First-principles data

| compound | space group | case | experiment | functional | remark | result |
|---|---|---|---|---|---|---|
| Rb2W3Mo3Te3Se3 | P-6 | - | - | r²SCAN | - | magnetic moment 0.00 μB per atom |
| ZrGe2N4 | R-3m, No. 166 | - | - | HSE06+D3 | - | magnetic moment 0.00 μB per atom |
| orthorhombic Ag3Sn | - | - | formation enthalpy -18.76 kJ/mol (298.15 K, solid-state EMF at 327-427 K) | r²SCAN | - | ΔH_f 0.02 eV per atom |
| Ba6CeO8 | Fm-3m, No. 225 | temperature: 300 | - | Boltzmann equation in the hybrid HSE06 | - | average lattice thermal conductivity at 300 K from the Boltzmann transport equation (HSE06) 1.56 W m⁻¹ K⁻¹; lattice thermal conductivity along the least conductive direction at 300 K (BTE, HSE06) 1.56 W m⁻¹ K⁻¹; ratio of maximum to minimum directional lattice thermal conductivity at 300 K from the Boltzmann transport equation with HSE06 1.00; mode-averaged relative phonon linewidth ⟨Γ/ω⟩ (HSE06 + BTE, 300 K) 7.47 %; wave-like tunneling fraction of κ_L at 300 K from the Boltzmann transport equation with HSE06 24.02 % |
| NiReO4 | P2/c, No. 13 | - | - | r²SCAN | - | cell volume per atom 10.4 Å³ per atom |
| ScSbO3 | R-3 | - | - | vdW-DF-cx | - | cell volume per atom 13.2 Å³ per atom |
| ScCu2Al | Fm-3m | - | - | PBEsol | - | cell volume per atom 14.4 Å³ per atom |
| CoTi2NbS6 | R-3 | - | - | r²SCAN | - | imaginary part of the interband dielectric function averaged over 800–2500 nm 17.6; average C_abs/V of a small sphere in water (λ = 700–1350 nm) 7.7 μm² per μm³; average C_abs/V of a small sphere in water (λ = 400–700 nm) 16.8 μm² per μm³ |
| ScTiCuAl4Si | Pmm2, No. 25 | - | - | PBEsol | - | magnetic moment 0.00 μB per atom |
| Ag2GaNbO2(AsO4)2 | Pna21 | (201) surface | - | r2SCAN+rVV10 | may be polar | surface energy per unit area 0.96 J/m^2 |
| Ga2GeS | Pna2_1, No. 33 | temperature: 300 | - | Boltzmann equation in PET-MAD, on a structure that the potential relaxed and DFT didn't | - | coherence fraction κ_C/κ_L at 300 K (MLIP, BTE) 2.74 %; fraction of the scattering of heat-carrying phonons arising from four-phonon (4ph) processes at 300 K in a Boltzmann transport calculation with a machine learning interatomic potential (MLIP) 8.7 %; cutoff MFP giving half of the total lattice thermal conductivity at 300 K by the BTE with a machine-learned force field 103.8 nm; BTE-calculated a-axis lattice thermal conductivity κ_L at T = 300 K using a machine learning potential (MLP) 6.11 W m⁻¹ K⁻¹; lattice thermal conductivity along the b axis at 300 K from the Boltzmann transport equation with a machine-learning potential 7.74 W m⁻¹ K⁻¹; lattice thermal conductivity along the c axis at 300 K (BTE, MLIP) 6.78 W m⁻¹ K⁻¹ |
| Rh3IrO6 | R3, No. 146 | - | - | r²SCAN | - | rigidity modulus 109 GPa; tensile modulus 285 GPa |
| half-Heusler titanium cobalt antimonide | - | carriers: holes | - | full matrix elements in PBEsol, on HSE06's bands | - | hole mobility calculated with full matrix elements 55 cm²/Vs |
| Sc2CO | R-3m, No. 166 | - | - | r²SCAN | - | theoretical bandgap energy 0.00 eV |
| thortveitite-type indium germanate | - | - | - | HSEsol | - | magnetic moment 0.00 μB per atom |
| MnPdPt2O6 | Cccm, No. 66 | - | - | r2SCAN+U | - | magnetic moment 0.34 μB per atom |
| ZrZn3 | Pm-3m, No. 221 | spin-orbit: if heavy | - | r²SCAN | - | ω_log (r2SCAN, with any SOC correction) 12.1 meV; intrinsic London penetration depth from r²SCAN, with any correction for spin-orbit coupling 51 nm; clean-limit coherence length (r2SCAN, with any SOC correction) 195 nm; relative width of the superconducting gap distribution on the Fermi surface in r2SCAN, with any spin-orbit coupling correction 37 %; λ_ep⟨(ħω)²⟩ in r²SCAN, including any correction for spin–orbit coupling 132 meV² |
| Sc2PS | P4/mmm, No. 123 | - | - | r²SCAN | - | ρ(300 K) 16.6 μΩ·cm |
| ferric vanadate-II | - | - | - | r2SCAN+U | without LO-TO splitting | ω_max(Γ) 927 cm-1 |
| bismuth niobate | Pnna, No. 52 | - | static permittivity 42.7 (ceramic, microwave, with 0.8 wt% V2O5 sintering aid, sintered 960 C) | HSE06 | - | ε(0) 49.2 |
| BaPdS2 | Cmcm | - | - | r2SCAN+rVV10 | - | magnetic moment 0.00 μB per atom |
| rock salt zirconium nitride | - | - | density 7.349 g/cm³ (NaCl type, X-ray density), cohesive energy 7.25 eV per atom (NaCl type) | r²SCAN | - | density 7.25 g/cm^3; energy relative to the most stable decomposition products 16 meV per atom; cohesive energy per atom 7.18 eV per atom; density of states at the Fermi energy 0.32 per eV per atom |
| CdInPS | P3m1, No. 156 | - | - | HSE06 | - | theoretical minimum direct band gap 1.62 eV |
| dititanium oxide | Pbcn, No. 60 | spin-orbit: if heavy | - | r²SCAN | - | electrical resistivity of a square nanowire 8 nm wide at 300 K (r2SCAN, with any SOC correction) 48.7 μΩ·cm |
| lanthanum tantalate | P2_1/c, No. 14 | - | LaTaO4 (Cmc21): volume 13.72 Å³/atom (diffraction) | r²SCAN | - | cell volume per atom 13.2 Å³ per atom |
| NaNbO2F2 | P2_1, No. 4 | - | - | r2SCANh | - | ε(0) 23.9 |
| NiCoO2 | R-3m, No. 166 | temperature: 300, grain: 20 | - | Boltzmann equation in r2SCAN+U | - | average phonon linewidth-to-frequency ratio at 300 K from the Boltzmann transport equation with r2SCAN+U 1.80 %; κ_C/(κ_P + κ_C) at T = 300 K (r2SCAN+U phonon BTE) 1.00 % |
| Sr5Al2Sb6 | Pbam, No. 55 | - | - | HSE06 | - | theoretical bandgap energy 0.59 eV |
| Sr3As4 | Fdd2, No. 43 | - | - | HSE06 | - | theoretical minimum direct band gap 1.45 eV; density 4.64 g/cm^3; energy relative to the most stable decomposition products -5 meV per atom |
| (111) pyrochlore yttrium dititanate surface | - | - | - | r²SCAN | - | surface energy per unit area 1.26 J/m^2 |
| Cu2TaNbO6 | C2/m, No. 12 | - | - | r2SCAN+U | - | ΔH_f -2.32 eV per atom |
| Li2TaNbO4 | Pmma, No. 51 | - | - | r2SCAN+rVV10 | - | magnetic moment 0.00 μB per atom |